Calculated properties

## FeCoPtNi intermetallic [Pmmm], (010) biaxial strain, ε = -1.6%
optB88-vdW results
mean atomic volume: 12.3 Å³ per atom

## CoPd intermetallic [R3̄m], (101̄0) biaxial strain, ε = +0.75%
DFT-PBE results
mean atomic volume: 13.5 Å³ per atom

## B1 MgTe
MACE-MPA-0 (machine-learned potential) results
mean atomic volume: 26.8 Å³ per atom
measured: MgTe (P63mc): volume 32.42 Å³/atom (diffraction)

## Cs₂TeSe₂ [Cmc2₁], uniaxial [010] strain of +0.8%
PET-OMAD-S (machine-learned potential) results
mean atomic volume: 36.5 Å³ per atom

## ordered Sc₀.₄In₀.₂Ga₀.₄N [R3̄m], (0001) biaxial strain, ε = +2.25%
DFT-PBE results
mean atomic volume: 11.5 Å³ per atom

## WSSe [P3̄m1]
GFN1-xTB (tight binding) results
mean atomic volume: 17.9 Å³ per atom

## Li₆Mg₅Al intermetallic [P3m1]
DFT-PBE results
mean atomic volume: 20.0 Å³ per atom

## ordered GaP₀.₅As₀.₅ [Pmn2₁], (001) biaxial strain, ε = -1%
DFT-PBEsol results
mean atomic volume: 21.1 Å³ per atom

## LiZnVS4 [I-4], at 0.5 GPa
MACE-MPA-0+D3(BJ) (machine-learned potential) results
mean atomic volume: 21.0 Å³ per atom

## PbSi₅C₅Sn [P3]
DFT-PBE results
mean atomic volume: 13.6 Å³ per atom

## Pb₂ZrRuO₆ (lead zirconium ruthenium oxide) [P4/mmm]
DFT-r2SCAN results
mean atomic volume: 13.5 Å³ per atom

## MoReS₄ (molybdenum rhenium sulfide) [P6̄m2]
DFT (LDA) results
mean atomic volume: 16.5 Å³ per atom

## Zn5S3SeTe [R3m], -3.6% biaxial strain in the (0001) plane
DFT (LDA) results
mean atomic volume: 19.9 Å³ per atom

## GaAlN2 [Pmn21], +1.2% uniaxial strain along [100]
PET-OMat-S (machine-learned potential) results
mean atomic volume: 11.3 Å³ per atom

## HfZr₂Ti₃N₆ (hafnium zirconium titanium nitride) [C2/m], (001) biaxial strain, ε = -0.5%
PET-OMat-S (machine-learned potential) results
mean atomic volume: 10.9 Å³ per atom

## ZrSi₂O₆ [C222]
SevenNet-l3i5 (machine-learned potential) results
mean atomic volume: 17.6 Å³ per atom

## Ta₂NbN₃ (tantalum niobium nitride) [P6̄2m]
DFT-PBE results
mean atomic volume: 11.5 Å³ per atom

## ordered In₀.₅Ga₀.₅N [Cm]
DFT (LDA) results
mean atomic volume: 13.1 Å³ per atom

## kesterite Cu₂MgSnS₄, (001) biaxial strain, ε = +2%
PET-MAD-S 1.6 (machine-learned potential) results
mean atomic volume: 20.9 Å³ per atom

## zinc-blende InP [F-43m], -2% biaxial strain in the (001) plane
DFT (LDA) results
mean atomic volume: 24.6 Å³ per atom
measured: unstrained InP (F-43m): volume 25.03 Å³/atom (diffraction)

## HfZr₂Cr intermetallic [Pmmm]
MACE-MPA-0 (machine-learned potential) results
mean atomic volume: 20.7 Å³ per atom

## HfGa4 [Im-3m]
DFT-PBEsol results
mean atomic volume: 23.7 Å³ per atom

## B₄NP₂As [Amm2]
DFT-r2SCAN results
mean atomic volume: 10.8 Å³ per atom

## HfTaSi₂O₈ [C2/m], (100) biaxial strain, ε = -2.25%
r²SCAN+D3(BJ) results
mean atomic volume: 11.9 Å³ per atom

## NiAsSe [P2₁3], at 4 GPa
rSCAN results
mean atomic volume: 16.0 Å³ per atom
measured: NiAsSe (P213) at ambient pressure: volume 16.66 Å³/atom (diffraction)

## RbC8 [P6/mmm]
PET-MAD-S 1.6 (machine-learned potential) results
mean atomic volume: 13.4 Å³ per atom

## K₂WCl₆ (potassium tungsten chloride) [Fm3̄m]
PW91 results
mean atomic volume: 27.6 Å³ per atom

## ordered Sc₀.₆₂₅In₀.₂₅Ga₀.₁₂₅N [Cm]
PET-OMAD-S+D3(BJ) (machine-learned potential) results
mean atomic volume: 11.0 Å³ per atom

## ordered Si₀.₅Ge₀.₂₅Sn₀.₂₅ [P3m1]
DFT-r2SCAN results
mean atomic volume: 24.2 Å³ per atom

## Li8SiGeO8 [Amm2], -1.6% uniaxial strain along [010]
PET-OMAD-S (machine-learned potential) results
mean atomic volume: 9.2 Å³ per atom

## bütschliite K₂CaC₂O₆, (0001) biaxial strain, ε = -3%
DFT (LDA) results
mean atomic volume: 12.5 Å³ per atom
measured: unstrained K2CaC2O6 (R-3m): volume 13.83 Å³/atom (diffraction)

## Ga2NP [P3m1], -2% biaxial strain in the (0001) plane
PET-OMat-S (machine-learned potential) results
mean atomic volume: 15.6 Å³ per atom